Formula  Symmetry  System  Theory  Remark  Theoretical direct band gap [eV]  measured
monoclinic C$_{2}$H$_{5}$O$_{3}$Re  P2$_{1}$/c  at 4.5 GPa  HSE06+D3  -  4.802  -
monoclinic C$_{6}$Br$_{3}$F$_{3}$  C2/c  -  GLLB-SC  -  4.608  -
tetragonal ordered InP$_{0.4}$As$_{0.6}$  I$\bar{4}$m2  -  HSE06 hybrid DFT  -  0.760  InP0.4As0.6 (alloy, F-43m): band gap = 0.79 eV (film, 77 K, photoluminescence)
Be2SnPbPAs3  P1  -  HSE06 hybrid DFT  -  0.916  -
Sr2ZrPbO6  I4/m  on the lattice of Sr2ZrRuO6  GGA-PBEsol  -  3.165  -
BeZn2Se2Te  P3m1  -  DD-r2SCANH  -  1.957  -
scheelite-type yttrium orthovanadate  -  -  revTPSS  -  3.025  YVO4 (I41/amd): band gap = 3.8 eV
tetragonal SnPbSeTe  P4mm  -  TASK  -  0.497  -
tetragonal rubidium niobium oxide Rb$_{3}$NbO$_{4}$  I$\bar{4}$2m  -  SCAN  -  3.717  -
monoclinic ordered Hg$_{0.6}$Zn$_{0.4}$Te  Cm  -  HSE06 hybrid DFT  -  0.682  -
rhombohedral magnesium lutetium hafnium oxide MgLu$_{2}$HfO$_{6}$  R3  -  WC  -  4.476  -
tetragonal GaCdZnLiSe$_{4}$  I$\bar{4}$  +0.75% biaxial strain in the (110) plane  r2SCAN meta-GGA  -  2.010  -
Pb2CdSn2S5  R-3m  -  HSE06 hybrid DFT  -  0.654  -
monoclinic C$_{18}$H$_{10}$Cl$_{2}$N$_{2}$O$_{4}$  P2$_{1}$/c  at 6 GPa  r2SCAN+D3(BJ)  doubtful: the gap is so narrow that the bands may be crossed or inverted  0.414  -
cubic TiHfYKO$_{6}$  F$\bar{4}$3m  -  GW (G₀W₀@HSE06)  -  4.305  -
orthorhombic copper bismuth oxide CuBiO$_{2}$  Pma2  -  r2SCAN+rVV10  -  1.236  -